When the perovskite modification of CaZrO$_3$ (Pnma structure fully optimized at 0 GPa, pseudocubic axes chosen so that a ≤ b ≤ c) is calculated with GGA-PBEsol, the a is 3.987 Å, the b is 3.994 Å, the cell length c is 3.994 Å and the volume per formula unit is 63.56 Å³.
We ran GGA-PBEsol on zinc-doped Hf$_{0.5}$Zr$_{0.5}$O$_2$ in the polar Pca2_1 phase, Zn on 6.25% of cation sites with compensating V_O on 3.12% of O sites (zero pressure, one Hf$_{15}$Zr$_{15}$Zn$_2$O$_{62}$ SQS) (remark: not checked against measurements) and found that its lattice constant a is 5.219 Å, its lattice parameter b is 5.038 Å and its c-axis length is 5.073 Å.
We ran GGA-PBEsol on layered hexagonal (held flat) AlN with B on 8.33% of the cation sites, with the dopants filling whole columns along c (stress-free, Al44B4N48 cell) (remark: not checked against measurements) and found that its lattice constant a is 3.230 Å and its c-axis length is 4.197 Å.
We ran DFT-LDA on layered hexagonal (held flat) Al0.67Sc0.33N with Y on 8.33% of the cation sites (clamped to the wurtzite phase's (0001) plane at +3% biaxial strain, one quasi-random Al28Sc16Y4N48 cell) (remark: not checked against measurements) and found that its lattice constant a is 3.409 Å and its c-axis length is 4.373 Å.
When wurtzite Al$_{0.83}$Sc$_{0.17}$N with 12.5% In on the cation sublattice (zero pressure, one Al$_{34}$Sc$_8$In$_6$N$_{48}$ SQS) is calculated with r²SCAN+rVV10 (remark: not checked against measurements), the lattice constant a is 3.229 Å and the c-axis length is 5.104 Å.
We ran r²SCAN on indium- and gadolinium-codoped wurtzite AlN, with 16.7% and 16.7% of cation sites occupied, respectively (zero pressure, one Al$_{32}$In$_8$Gd$_8$N$_{48}$ SQS) (remark: not checked against measurements) and found that its lattice constant a is 3.300 Å and its c-axis length is 5.243 Å.
We ran HSE on orthorhombic Pca2_1 Hf$_{0.5}$Zr$_{0.5}$O$_2$ with Y and Ge on 6.25% and 3.12% of the cation sites and compensating V_O on 1.56% of the O sites (zero pressure, one Zr$_{15}$Hf$_{14}$Y$_2$GeO$_{63}$ SQS) (remark: not checked against measurements) and found that its lattice constant a is 5.263 Å, its lattice parameter b is 5.063 Å and its c-axis length is 5.095 Å.
As measured, CaPd5 (P6/mmm) has a = 5.147, c = 4.224 Å (diffraction). We ran GGA-PBEsol on CaPd5 (P6/mmm) and found that its a is 5.2565 Å and its unit cell dimension c is 4.3861 Å.